We ran PBE+D3(BJ) on Pt<sub>2</sub>STe<sub>2</sub>Se [P3m1] and found that its volume is 20.8 Å³/atom.
We ran PBE+D3(BJ) on Ga<sub>2</sub>TeSe [P3m1] and found that its volume is 27.1 Å³/atom.
When L12 Fe<sub>3</sub>Pd [Pm-3m] is calculated with DFT (PBE), the volume is 13.0 Å³/atom. Experiment gives it a volume of 13.91 Å³/atom (diffraction).
When InGaSc<sub>2</sub>Al<sub>4</sub>O<sub>12</sub> [P-1] is calculated with DFT (PBE), the volume is 10.8 Å³/atom.
We ran MACE-MPA-0 (machine-learned potential) on BaCP<sub>2</sub> [R-3m] and found that its volume is 33.3 Å³/atom.
When tetragonal CsAuCl<sub>3</sub> perovskite is calculated with MACE-MPA-0 (machine-learned potential), the volume is 33.1 Å³/atom. Experiment gives CsAuCl3 (I4/mmm) a volume of 30.49 Å³/atom (diffraction).
When dhcp palladium [P6<sub>3</sub>/mmc] is calculated with MACE-MPA-0 (machine-learned potential), the volume is 15.6 Å³/atom. When Pd (Fm-3m) is measured, the volume is 14.71 Å³/atom (diffraction).
When Sn4SeSO6 [R3m] is calculated with DFT (PBEsol), the volume is 16.7 Å³/atom.
When Cs<sub>2</sub>CaZnBr<sub>6</sub> [Fm-3m] is calculated with PET-MAD-S 1.6 (machine-learned potential), the volume is 33.1 Å³/atom.
We ran DFT (PBE) on zinc-blende AlP [F-43m] and found that its volume is 20.9 Å³/atom.
When Sb<sub>4</sub>Se<sub>3</sub>SI<sub>4</sub> [Pm] is calculated with PET-MAD-S 1.6+D3(BJ) (machine-learned potential), the volume is 31.5 Å³/atom.
We ran DFT (PBE) on Cd<sub>3</sub>ZnTe<sub>4</sub> [P-43m] and found that its volume is 34.6 Å³/atom.